Within DFT-PBEsol, rhombohedral KLiTa₂O₆ (R3) (biaxially strained by -0.75% in the (0001) plane) is found to have a unit cell dimension a of 5.500 angstrom, a unit cell dimension c of 13.93 angstrom, a volumetric mass density of 6.880 g cm⁻³, an average nearest-neighbor distance of 2.016 angstrom, a smallest first-neighbour distance of oxygen of 1.922 angstrom and a distance from oxygen to the furthest atom in its first coordination sphere of 2.133 angstrom.
Within DFT (LDA), wurtzite LiBr (uniaxial [11̄00] strain of -4.5%, laterally clamped) is found to have a calculated VBM–CBM gap of 4.7 eV. When unstrained LiBr (Fm-3m) is measured, the optical gap is 7.2 eV (lowest absorption peak).
monoclinic W₄S₅Te₃ (Pm) (at 1 gigapascals) was studied in PBE+D3(BJ) (remark: doubtful: the gap is so narrow that the bands may be inverted), where its conduction-band effective mass equals 0.42 mₑ.
Co3NiSi8 (R-3m) (+3% biaxial strain in the (0001) plane, other dimensions held) was studied in PW91, where its calculated VBM–CBM gap equals 0.0 eV.
monoclinic WSi₃O₈ (C2) (+2% [001] uniaxial strain) was studied in PET-OMAD-S (machine-learned potential), where its volume per atom equals 17 Å³ per atom.
A 2D sheet of ZrS₂ was studied in DFT-PBEsol, where its calculated VBM–CBM gap equals 1.0 eV.
CuCd2GaS4 (I-42m) (-3.6% biaxial strain in the (100) plane, other dimensions held) was studied in PET-MAD-S 1.6 (machine-learned potential), where its strain energy Es equals 28.33 meV/atom and its mean in-plane stress σ∥ (positive = tensile) equals -6.233 GPa.
HgZn4S3Se2 (Cm) (+1% biaxial strain in the (0001) plane) was studied in DFT-PBEsol, where its unit cell dimension a equals 6.850 angstrom, its cell parameter along the b axis equals 3.954 angstrom, its unit cell dimension c equals 16.32 angstrom, its volumetric mass density equals 5.435 g cm⁻³, its average nearest-neighbor distance equals 2.379 angstrom and its smallest first-neighbour distance of zinc equals 2.316 angstrom.